Simulation summary

The (010) surface of TiGe2 (Immm) (7.0 Å film) was studied in r2SCAN, where its work function Φ equals 4.3 eV.
The (111) surface of Sn (Fm-3m) (8.2 Å film) was studied in PBEsol, where its work function Φ equals 3.7 eV. Measurements on Sn (white tin, I41/amd) find a work function of 4.4 eV.
A sheet of Td-WSe2 (Pmn21) (1 layer) was studied in PBE+D3(BJ), where its work function Φ equals 4.9 eV. Measurements on WSe2 (P63/mmc) find a work function of 3.95 eV (monolayer, film, UPS).
Within LDA, a two-dimensional crystal of rhombohedral YCl (R-3m) (N = 2 layers) is found to have a work function Φ of 4.9 eV.
Within PBEsol, tetragonal Ti2RuAl(110) (P4/mmm) (6.6 Å slab) is found to have a work function Φ of 4.6 eV.
rhombohedral NiFe(11-20) (R-3m) (6.2 Å slab) was studied in PBEsol, where its work function Φ equals 4.4 eV.
trigonal FeCo2(0001) (P-3m1) (6.2 Å slab) was studied in PBE, where its work function Φ equals 4.9 eV.
marcasite-type CuSe2(010) (12.5 Å slab) was studied in r2SCAN, where its work function Φ equals 5.3 eV.